Task: estimate the HSEsol+SOC result for Au4Ag2Sn3 (C2/m).
Answer: average volume per atom 19 Å³/atom

Task: estimate the PET-OMat-S (machine-learned potential) result for Pb₂Pd₂Nd (I4/mmm) (remark: not the ground state).
Answer: average volume per atom 25 Å³/atom

Q: What does PET-OMat-S (machine-learned potential) give for AlCu₄ (P2₁3) (+1% (001) biaxial strain)?
A: The average volume per atom is 13 Å³/atom.

Task: estimate the GGA-PBEsol result for Fe₂CrTe₄ (C2/m).
Answer: average volume per atom 20 Å³/atom

Task: estimate the PET-OMat-S+D3(BJ) (machine-learned potential) result for C26H10N4 (P-1) (at 4 GPa).
Answer: average volume per atom 9 Å³/atom
Measurements on C26H10N4 (P-1) at ambient pressure find a volume of 12.45 Å³/atom (100 K, diffraction).

Task: estimate the MEAM (force field) result for Mn (Fm3̄m) (under 10 GPa).
Answer: average volume per atom 12 Å³/atom
Experiment gives Mn (I-43m) at ambient pressure a volume of 12.21 Å³/atom (298 K, diffraction).

Q: What does SOGGA give for HfN (P-62m) (+3% biaxial strain in the (0001) plane)?
A: The average volume per atom is 13 Å³/atom.
Measurements on unstrained HfN (Fm-3m) find a volume of 11.53 Å³/atom (diffraction).

Q: What does GGA-PBEsol give for CuRuTaMg (P4/nmm)?
A: The average volume per atom is 15 Å³/atom.

Q: What does AM05 give for In₂LaNaCl₆ (R3)?
A: The average volume per atom is 33 Å³/atom.

Task: estimate the GGA-PBEsol result for MgSn2As2 (Cmc21).
Answer: average volume per atom 24 Å³/atom

Task: estimate the r²SCAN result for TlBa₂SbO₆ (Fm3̄m).
Answer: average volume per atom 15 Å³/atom

Q: What does PET-OMAD-S (machine-learned potential) give for MgGeO₃ ilmenite (under uniaxial strain of +0.5% in the [0001] direction)?
A: The average volume per atom is 10 Å³/atom.
In experiments on unstrained MgGeO3 (R-3), the volume is 9.67 Å³/atom (diffraction).

Task: estimate the PET-OMat-S (machine-learned potential) result for Sn2Te (Cmcm).
Answer: average volume per atom 29 Å³/atom

Task: estimate the HSE result for Ag₃K₃SbAs (R3m) (under 6 GPa).
Answer: average volume per atom 25 Å³/atom

Task: estimate the SevenNet-0 (machine-learned potential) result for HfLaSbO₆ (P312) (-0.5% (112̄0) biaxial strain).
Answer: average volume per atom 15 Å³/atom

Q: What does r2SCAN+rVV10 give for Au₂Ni₆La₄SiGe₇ (I4̄2m) (-1% (001) biaxial strain)?
A: The average volume per atom is 17 Å³/atom.

Q: What does rMS-RPBEl give for full-Heusler GaCo₂Zr (+2% (001) biaxial strain)?
A: The average volume per atom is 14 Å³/atom.

Q: What does r2SCAN+rVV10 give for CuNi₂S₆ (C2/m)?
A: The average volume per atom is 16 Å³/atom.

Task: estimate the HSE result for In3AsS3 (P21/m).
Answer: average volume per atom 23 Å³/atom

Task: estimate the PET-OMAD-S (machine-learned potential) result for Sn₂Cd₂Se₃Te (P4mm).
Answer: average volume per atom 25 Å³/atom

Task: estimate the GGA-PBEsol result for CrAg5 (Cmmm).
Answer: average volume per atom 16 Å³/atom

Task: estimate the GGA-PBEsol result for Al₃InP₃As (Pmm2).
Answer: average volume per atom 22 Å³/atom

Task: estimate the PET-OMat-S (machine-learned potential) result for NiMgC₂ (P4/nmm).
Answer: average volume per atom 10 Å³/atom

Q: What does GGA-PBEsol give for MgSiO₃ (P2₁/c) (+1% (100) biaxial strain)?
A: The average volume per atom is 11 Å³/atom.
When unstrained MgSiO3 (Pbca) is measured, the volume is 10.40 Å³/atom (diffraction).

Task: estimate the HSEsol result for ScLuCs₂Te₄ (R3̄m).
Answer: average volume per atom 36 Å³/atom

Task: estimate the r2SCAN+rVV10 result for Ga₅B₂N₅P₂ (R3m).
Answer: average volume per atom 11 Å³/atom

Q: What does GGA-PBEsol give for Nb3W4Mo (P4/mmm) (-2% uniaxial strain along [110])?
A: The average volume per atom is 16 Å³/atom.

Task: estimate the WC result for InCr₃ (Pm3̄n).
Answer: average volume per atom 13 Å³/atom

Task: estimate the PET-OMat-S (machine-learned potential) result for Mo₃NbTa₂ (I4/mmm) (ordering with I4/mmm symmetry, 56% of pairs unlike).
Answer: average volume per atom 17 Å³/atom

Task: estimate the GGA-PBEsol result for MnCrCaP₂ (I4̄m2).
Answer: average volume per atom 15 Å³/atom

Q: What does GGA-PBEsol give for Ag₃AsO₃ (R3c) (+0.75% (0001) biaxial strain)?
A: The average volume per atom is 14 Å³/atom.

Task: estimate the GGA-PBEsol result for V2Rh3 (Immm).
Answer: average volume per atom 13 Å³/atom